{"formula": "SnCdSb2", "sg": "R3m", "xc": "PET-OMAD-S (machine-learned potential)", "bulk modulus B0 [GPa]": 41}
{"formula": "NbTaO5", "sg": "I4mm", "xc": "PBE", "volume [Å^3/atom]": 19.1}
{"formula": "ordered Hf0.5Zr0.5O2", "sg": "I-4m2", "xc": "HSE06", "calculated lowest direct bandgap [eV]": 5.989}
{"formula": "trigonal Se", "sg": "P3221", "case": "+0.8% biaxial strain in the (0001) plane", "xc": "PBE+D3(BJ)", "volume [Å^3/atom]": 24.7, "experiment": "unstrained Se (P3121): volume = 27.26 Å³/atom (diffraction)"}
{"formula": "NbPtSe2Te2", "sg": "P2/m", "xc": "rSCAN", "remark": "doubtful: it includes the strain energy of another functional's geometry", "heat of formation [eV atom⁻¹]": -0.42}
{"formula": "MgInAlO4", "sg": "Imma", "xc": "MACE-MPA-0 (machine-learned potential)", "volume [Å^3/atom]": 11.5}
{"formula": "Li2SrTa2O7", "sg": "I4/mmm", "xc": "HSE06@PBE", "calculated lowest direct bandgap [eV]": 4.477, "experiment": "Li2SrTa2O7 (Cmcm): optical gap = 3.9 eV (roughly, at an unstated temperature, by diffuse reflectance, on a powder)"}
{"formula": "SnCs2I6 double perovskite", "xc": "PBE", "a [Å]": 12.04, "ρ [g/cm³]": 4.358, "mean distance to the closest neighbouring atom [Å]": 3.210, "experiment": "a = 11.653 Å (powder, diffraction)"}
{"formula": "Ti2AlCuO6", "sg": "R3", "case": "biaxial ε∥ = +2.4%, (0001) plane", "xc": "r²SCAN+D3(BJ)", "remark": "doubtful", "orientationally averaged electronic relative permittivity εr,∞": 8.001, "zero-frequency electronic refractive index (directional average)": 2.829}
{"formula": "CdLi3", "sg": "Fm-3m", "xc": "PBE", "volume [Å^3/atom]": 18.3}
{"formula": "SiGe2C", "sg": "P3m1", "xc": "r²SCAN+rVV10", "volume [Å^3/atom]": 17.2}
{"formula": "Al3P2As", "sg": "P3m1", "xc": "PBEsol", "single-crystal elastic constant C13 [GPa]": 43.76, "single-crystal elastic constant C33 [GPa]": 157.5, "single-crystal elastic constant C44 [GPa]": 38.34}
{"formula": "CdGeO2I2", "sg": "Pmm2", "xc": "LDA", "volume [Å^3/atom]": 21.2}
{"formula": "AlSc2N3", "sg": "P-3m1", "xc": "LDA", "volume [Å^3/atom]": 9.9}
{"formula": "Au3Zn2", "sg": "R-3m", "xc": "PBEsol", "remark": "doubtful: it includes the strain energy of another functional's geometry", "heat of formation [eV atom⁻¹]": -0.04}
{"formula": "WAlGaO6", "sg": "P-42_1m", "xc": "PBE", "volume [Å^3/atom]": 10.4}
{"formula": "Ti3Se5Te", "sg": "P3m1", "case": "fixed Hf3Se5Te cell", "xc": "LDA", "remark": "doubtful", "mean density of states in a window of roughly ±0.2 eV centred on EF [states/eV per atom]": 0.271}
{"formula": "W2TaN3", "sg": "Cm", "case": "fixed TaNb2N3 cell", "xc": "r²SCAN", "mean density of states in a window of roughly ±0.2 eV centred on EF [states/eV per atom]": 0.440}
{"formula": "GaSc2N3", "sg": "P4/mmm", "xc": "PBEsol", "GH [GPa]": 148.7, "Hill Young's modulus EH [GPa]": 361.1, "single-crystal elastic constant C11 [GPa]": 426.4, "single-crystal elastic constant C12 [GPa]": 73.89, "single-crystal elastic constant C13 [GPa]": 130.0}
{"formula": "NbTiN2", "sg": "R-3m", "xc": "LDA", "mean density of states in a window of roughly ±0.2 eV centred on EF [states/eV per atom]": 0.431, "average vF [10⁵ m/s]": 7.120}
{"formula": "SbAuNAs", "sg": "R3m", "case": "external pressure of 3 GPa", "xc": "LDA", "D(EF) [states/eV per atom]": 0.373, "average vF [10⁵ m/s]": 4.663}
{"formula": "Ni2CoPtB2", "sg": "Fmm2", "case": "fixed MnCoNi2B2 cell", "xc": "PBE", "mean density of states in a window of roughly ±0.2 eV centred on EF [states/eV per atom]": 0.580, "spin polarization near the Fermi level [%]": 2.29, "largest local spin magnetic moment μ_spin [μB]": 0.680}
{"formula": "Mo2CrTi3N6", "sg": "P-6", "case": "biaxial ε∥ = +1.5%, (0001) plane", "xc": "PBEsol", "volume [Å^3/atom]": 10.2}
{"formula": "MoSnSe4", "case": "freestanding sheet", "xc": "PBE", "mean density of states in a window of roughly ±0.2 eV centred on EF [states/eV per atom]": 0.352}